Calculated properties

rev-vdW-DF2 run on CuO in Cmce finished: volume = 10 Å^3/atom; vs lab value: CuO (C2/c): volume = 10.11 Å³/atom (diffraction)
LDA run on rutile iridium oxide finished: volume = 10 Å^3/atom; vs lab value: volume = 10.68 Å³/atom (diffraction)
PET-OMAD-S+D3(BJ) (machine-learned potential) run on Mo3S2Te4 in P3m1 finished: volume = 21 Å^3/atom
MACE-MPA-0 (machine-learned potential) run on dysprosium rubidium selenide (DyRbSe2) in R-3m finished: volume = 31 Å^3/atom
GFN1-xTB (tight binding) run on Al5InP2As4 in P3m1, at 1 gigapascals finished: volume = 22 Å^3/atom
PBEsol run on IrCu2Al3 in P-3m1 finished: volume = 13 Å^3/atom
SG4 run on HgZrF6 in P-31c (remark: doubtful: it relaxed to a cell whose proportions differ from the given one's by over 8%) finished: volume = 18 Å^3/atom
PBEsol run on SrCrO2 in P4/mmm (remark: not the ground state) finished: volume = 13 Å^3/atom
PBEsol run on infinite-layer CuSrO2 finished: volume = 13 Å^3/atom
PET-OMat-S (machine-learned potential) run on Mn-Fe-Pd-Ni compound MnFe3Pd3Ni in Pmm2 finished: volume = 13 Å^3/atom
r2SCAN+D3(BJ) run on zirconium titanium vanadium sulfide (Zr2TiVS8) in P-3m1 finished: volume = 20 Å^3/atom
PET-MAD-S 1.6 (machine-learned potential) run on lithium yttrium titanium oxide (LiYTi2O6) in R3, ε_[11-20] = +1%, uniaxial finished: volume = 11 Å^3/atom